MoW$_{3}$S$_{8}$ [P$\bar{6}$m2] was studied in GFN1-xTB (tight binding), where its mean atomic volume equals 17 Å3/atom.
AlGaSb$_{2}$ [R3m] was studied in PET-MAD-S 1.6 (machine-learned potential), where its mean atomic volume equals 29 Å3/atom.
Within PBE+D3, Cs4SnPI3 [P-6m2] (+1% uniaxial strain along [0001]) is found to have a mean atomic volume of 59 Å3/atom.
AuLiF$_{6}$ [R$\bar{3}$] (+0.8% biaxial strain in the (0001) plane) was studied in SevenNet-0 (machine-learned potential), where its mean atomic volume equals 13 Å3/atom.
Y$_{4}$PN$_{3}$ [Pm$\bar{3}$m] was studied in SevenNet-l3i5 (machine-learned potential), where its mean atomic volume equals 17 Å3/atom.
HgS [P3$_{2}$21] was studied in PET-MAD-S 1.6 (machine-learned potential), where its mean atomic volume equals 25 Å3/atom. As measured, it has a volume of 23.55 Å³/atom (diffraction).
Within DFT (LDA), Sn$_{3}$Hg$_{3}$Ni$_{4}$ [P2/m] (+1.5% biaxial strain in the (001) plane) is found to have a mean atomic volume of 17 Å3/atom.
Within CHGNet 0.3.0 (machine-learned potential), SnInCuAu$_{2}$ [P3m1] (-3% biaxial strain in the (11-20) plane) is found to have a mean atomic volume of 21 Å3/atom.
Ti$_{2}$SrBaO$_{6}$ [P4mm] was studied in SevenNet-l3i5 (machine-learned potential), where its mean atomic volume equals 13 Å3/atom.
rock-salt SnSe [Fm$\bar{3}$m] (-1.5% uniaxial strain along [001]) was studied in DFT (PBEsol), where its mean atomic volume equals 26 Å3/atom. When unstrained SnSe (Fm-3m) is measured, the volume is 27.27 Å³/atom (diffraction).
Within DFT (PBEsol), GeSiO$_{4}$ [C2] (at 6 GPa) is found to have a mean atomic volume of 13 Å3/atom.
Within GFN1-xTB (tight binding), SnSi$_{7}$ [Pm] (-1% biaxial strain in the (001) plane) is found to have a mean atomic volume of 23 Å3/atom.
Within DFT (PBE), AlScBi$_{2}$O$_{6}$ [P4/mmm] (at 4 GPa) is found to have a mean atomic volume of 12 Å3/atom.
cuprokalininite (Cr$_{2}$CuS$_{4}$) (at 5 GPa) was studied in SevenNet-0 (machine-learned potential), where its mean atomic volume equals 16 Å3/atom. As measured, Cr2CuS4 (Fd-3m) at ambient pressure has a volume of 16.91 Å³/atom (diffraction).
Within PET-OMAD-S (machine-learned potential), NbTiN$_{2}$ [C2/m] (+0.8% uniaxial strain along [100]) is found to have a mean atomic volume of 10 Å3/atom.
Pb4S3Se [I4/mmm] was studied in SevenNet-0 (machine-learned potential), where its mean atomic volume equals 28 Å3/atom.